Co3Pd (R-3m), under biaxial strain of -2.25% in the (0001) plane
functional: GGA-PBE
volume: 11.8 Å³/atom

Ni3Fe3Si2 (Pmmm), under biaxial strain of -2% in the (100) plane
functional: GGA-PBE
longest distance from Fe to its first shell of neighbours: 2.514 Å
strain normal to the (100) plane: 2.727 %

Sn2HfSe6, freestanding sheet, biaxially strained in plane by -0.75%
functional: GGA-PBEsol
ionization energy: 5.76 eV

Hf2SiO (R-3m)
functional: DFT-LDA
energy of formation: -1.52 eV/atom

diantimony tetroxide (SbO2) (P4_2/mnm)
functional: HSE
calculated band gap: 0.00 eV
observed: SbO2 (Pna21): band gap 3.26 eV (powder, UV-vis absorption at room temperature)

Al2In2Na3K (P-4m2)
functional: GGA-PBEsol
density of states within about 0.2 eV of the Fermi level: 0.198 states/eV per atom

PdAu4Cu3Sn4 (C2/m), at 3 GPa
functional: DFT-LDA
density of states within about 0.4 eV of the Fermi level: 0.309 states/eV per atom

PdNi2 (P63/mmc), at 2.5 GPa
functional: PET-OMat-S (machine-learned potential)
volume: 12.5 Å³/atom

ZrSSe, freestanding sheet, biaxially strained in plane by -1.5%
functional: r²SCAN
hole mass (harmonic mean over directions): 0.225 m_e
energy relative to the unstrained cell: 5.550 meV/atom
mean in-plane stress, positive in tension: -1.460 N/m

ZrSiC2 (P63mc)
functional: GW (G0W0 from PBEsol)
calculated smallest direct gap: 1.208 eV

Ru2SrBaO6 (Fm-3m)
functional: GGA-PBEsol
net moment: 0.30 μB/atom

ZnS (P3m1), -2.4% uniaxial strain along [0001]
functional: RPBE
mean electron mass: 0.20 m_e
observed: unstrained ZnS (phase not stated): electron mass 0.28 m_e (300 K)

CdZnS2 (P3m1), +2% biaxial strain in the (0001) plane
functional: WC
energy relative to the unstrained cell: 5.634 meV/atom
mean in-plane stress, positive in tension: 2.161 GPa

Nb2Zr2Ca2SrO12 (R-3m)
functional: GGA-PBEsol
volume: 13.7 Å³/atom

cubic strontium magnesium tungstate
functional: revTPSS
remark: doubtful
hole mass (harmonic mean over directions): 1.333 m_e

ordered In0.5Al0.5N (I4_1/amd)
functional: revPBE
calculated smallest direct gap: 1.924 eV
observed: In0.5Al0.5N (alloy, wurtzite, P63mc): optical gap 2.56 eV (film, sputtered on sapphire, degenerate n-type 10^20-10^21 cm-3, Burstein-Moss shifted)